DFT results

crystal & symmetry & system & measured & functional & remark & highest-frequency Γ mode without LO–TO splitting [cm-1] \\
\hline
Sr2ZrTiO6 & Amm2 & started as Amm2 & - & rigid-ion Morse (force field) & doubtful; without LO-TO splitting & 963 \\
Al2 Cu1 Ni1 & P4/mmm & - & - & DFT-PBEsol & without LO-TO splitting & 357 \\
Ge1 Nb1 Si1 Zr1 & Pmm2 & - & - & PET-MAD-S 1.6 (machine-learned potential) & without LO-TO splitting & 358 \\
Al1 O3 Sc1 & R3c & - & - & MACE-MPA-0 (machine-learned potential) & without LO-TO splitting & 694 \\
C4 Ta1 V3 & P6̄m2 & - & - & MACE-MPA-0 (machine-learned potential) & without LO-TO splitting & 638 \\
LaAlO3 & Imma & +2.25% shear strain between [100] and [010] & - & DFT-PBEsol & without LO-TO splitting & 753 \\
As4 Co3 Ni3 P2 & Cm & - & - & MACE-MPA-0 (machine-learned potential) & without LO-TO splitting & 364 \\
C1 Ge2 Si1 & Pmm2 & uniaxial strain ε = +2% along [010] & - & PET-MAD-S 1.6 (machine-learned potential) & doubtful: it relaxed to a cell whose proportions differ from the given one's by over 8%; without LO-TO splitting & 667 \\
S2 Sn1 & - & 2D sheet, uniaxial Δa/a0 = +4%, with a the shortest lattice vector & - & DFT-PBE & without LO-TO splitting & 334 \\
Fe3 Rh1 & R3̄m & - & - & MACE-MPA-0 (machine-learned potential) & without LO-TO splitting & 279 \\
CsCl-type LiAg & - & - & - & r2SCAN+rVV10 & without LO-TO splitting & 336 \\
O6 Pb1 Sr2 Ti1 & I4/m & - & - & SevenNet-l3i5 (machine-learned potential) & without LO-TO splitting & 704 \\
Ge1 Si1 & Pmma & (010) in-plane biaxial strain of +2% & Si0.5Ge0.5 (diamond-type random alloy, Fd-3m): highest zone-centre phonon = 490 cm⁻¹ (film, 300 K, Raman scattering) & DFT (LDA) & without LO-TO splitting & 464 \\
Hg1 S1 & P3₂21 & lattice fixed to that of HgSe & unstrained Hg1 S1 (cinnabar, P3121): highest zone-centre phonon = 347.6 cm⁻¹ (powder, Raman spectroscopy) & DFT-PBE & without LO-TO splitting & 344 \\
NaCl-type SnSe & - & (001) in-plane biaxial strain of +1.6% & - & DFT (LDA) & without LO-TO splitting & 40 \\
In1 P1 & - & uniaxial strain ε = -1.5% along [110] & unstrained In1 P1 (zinc blende, F-43m): highest zone-centre phonon = 302 cm⁻¹ (confocal micro-Raman) & DFT-PBE & without LO-TO splitting & 294 \\